Computed values

Measurements on TiCoSb (F-43m) find a Young's modulus of 196 GPa (half-Heusler, polycrystal, spark plasma sintered, PEM).
Q: What does RPBE give for half-Heusler TiCoSb in F-43m?
A: The isotropic shear modulus is 72.7 GPa, the isotropic Young's modulus is 184 GPa, the isotropic Poisson's ratio is 0.268, the elastic constant C11 is 245 GPa, the elastic constant C12 is 76.0 GPa and the elastic constant C13 is 76.0 GPa.

Q: What does DFT-PBEsol give for TlInP2Se6 in P-1?
A: The formation energy is -0.26 eV/atom.

In experiments on ZrSe2 (P-3m1), the band gap is 1.1 eV (1T).
Task: estimate the hybrid DFT (HSE06) result for 1T-zirconium diselenide in P-3m1 (structure relaxed with r2SCAN+rVV10).
Answer: calculated band gap 0.96 eV

Experiment gives P4S3 (Pnma) a = 10.456, b = 9.548, c = 13.625 Å (diffraction, on the paper's own axes).
Q: What does PBE+D3 give for α-P4S3 in Pnma?
A: The lattice constant a is 10.270 Å, the lattice constant b is 9.412 Å and the lattice constant c is 13.411 Å.

Experimentally, GdPdBi (F-43m) has a band gap of 0.07 eV (polycrystal, thermal activation of resistivity above room temperature).
Q: What does PBE0 give for half-Heusler GdPdBi?
A: The calculated band gap is 0.91 eV.

When HoVO4 (I41/amd) is measured, the bulk modulus is 143 GPa (powder, high-pressure X-ray diffraction in argon).
Task: estimate the BLYP result for zircon-type holmium orthovanadate.
Answer: bulk modulus 124 GPa

Task: estimate the BLYP result for Mg10Si3O14(OH)4 in Pnn2.
Answer: calculated band gap 5.00 eV

Task: estimate the hybrid DFT (HSE06) result for beta-lithium gallate.
Answer: isotropic shear modulus 52.0 GPa, isotropic Young's modulus 132 GPa, isotropic Poisson's ratio 0.266, elastic constant C11 183 GPa, elastic constant C12 70.1 GPa and elastic constant C13 53.5 GPa

In experiments on BaC2 (I4/mmm), a = 4.396, c = 7.109 Å (tetragonal, CaC2 type).
Q: What does PBE0 give for CaC2-type barium carbide?
A: The lattice constant a is 4.376 Å and the lattice constant c is 7.216 Å.

Task: estimate the revPBE result for BiSbTeSe2 in R3m (remark: it relaxed far from the starting structure).
Answer: formation energy -0.28 eV/atom

Task: estimate the r²SCAN0 result for Ba6SbB3S12 in P21/c (structure relaxed with r2SCAN+rVV10).
Answer: calculated least direct gap 4.28 eV

In the lab, BaGa4Se7 (Pc) shows a band gap of 2.73 eV.
Q: What does PBE0 give for BaGa4Se7 (BGSe) in Pc (structure relaxed with r2SCAN+rVV10)?
A: The calculated band gap is 3.25 eV.

Task: estimate the DFT (r2SCAN) result for LiV3O8 (lithium trivanadate) in P21/m.
Answer: calculated band gap 1.89 eV

Task: estimate the SCAN result for rocksalt magnesium sulfide.
Answer: calculated least direct gap 4.70 eV

As measured, Y2C (R-3m) has a = 3.617, c = 17.96 Å (anti-CdCl2 type).
Task: estimate the optB86b-vdW result for diyttrium carbide electride.
Answer: lattice constant a 3.584 Å and lattice constant c 18.194 Å

Q: What does r²SCAN0 give for Fe2BP3O12 in P63/m (remark: in its own antiferromagnetic order)?
A: The magnetic moment is 0.00 μB/atom.

Task: estimate the vdW-DF-cx result for terbium iron garnet (Tb3Fe5O12).
Answer: formation energy -2.29 eV/atom

Q: What does hybrid DFT (HSE06) give for chalcopyrite silver aluminum selenide in I-42d?
A: The formation energy is -0.77 eV/atom.

Experimentally, KV4O10 (Cmcm) has a volume of 13.26 Å³/atom (diffraction).
Q: What does vdW-DF3-opt2 give for KV4O10 in Cmcm?
A: The volume is 13.1 Å³/atom.

Experimentally, CaCO3 (R-3c) has a bulk modulus of 67 GPa (powder, synchrotron X-ray diffraction to 1.75 GPa).
Q: What does vdW-DF2, Reuss's bound, as under hydrostatic pressure give for calcite calcium carbonate?
A: The bulk modulus is 74 GPa.

Measurements on CsCdAuS2 (Cmme) find a = 6.583, b = 14.055, c = 6.037 Å (diffraction, on the paper's own axes).
Q: What does BLYP give for CsCdAuS2 in Cmme?
A: The lattice constant a is 7.151 Å, the lattice constant b is 14.455 Å and the lattice constant c is 6.454 Å.

Task: estimate the LAK result for skutterudite CeFe4P12.
Answer: spin moment of Ce 0.64 μB

Experimentally, TbPO4 (I41/amd) has a highest zone-centre phonon of 1048 cm⁻¹ (295 K, micro-Raman).
Q: What does PET-OMat, harmonic, on a structure that the potential relaxed and DFT didn't give for xenotime terbium phosphate (remark: without LO-TO splitting)?
A: The highest zone-center phonon is 1008 cm-1.

In the lab, Ag2In2GeSe6 (Cc) shows a = 12.692, b = 7.492, c = 12.644 Å (on the paper's own axes).
Q: What does HSE06+D3 give for Ag2In2GeSe6 in Cc?
A: The lattice constant a is 12.612 Å, the lattice constant b is 7.419 Å, the lattice constant c is 12.555 Å and the cell angle β is 109.85 degrees.

Q: What does DFT (r2SCAN) give for cadmium thiogallate (CdGa2S4)?
A: The formation energy is -0.85 eV/atom.

Task: estimate the DFT (r2SCAN) result for Ni3Sn4 in C2/m.
Answer: bulk modulus 112 GPa

Task: estimate the G₀W₀@r²SCAN result for Hg3AsS4Cl in P63mc (on the r2SCAN structure).
Answer: calculated least direct gap 3.04 eV

Task: estimate the DFT-PBE result for C14 Laves phase NbFe2 in P63/mmc.
Answer: spin moment of Nb 0.13 μB and spin moment of Fe 1.59 μB

Q: What does r²SCAN+rVV10, corrected for spin-orbit coupling give for orthorhombic VIr?
A: The formation energy is -0.59 eV/atom.

Task: estimate the HSEsol result for KSb5S8 in Pc.
Answer: formation energy -0.44 eV/atom

Experimentally, SmAlO3 (Pnma) has a formation enthalpy of -1790 kJ/mol, or -3.7104 eV/atom (perovskite, 298 K).
Q: What does r²SCAN+D4 give for SmAlO3 in Pnma?
A: The formation energy is -3.67 eV/atom.

Experimentally, LaScO3 (Pnma) has a volume of 13.31 Å³/atom (diffraction).
Q: What does DFT-PBE give for orthorhombic LaScO3 in Pnma?
A: The volume is 13.5 Å³/atom.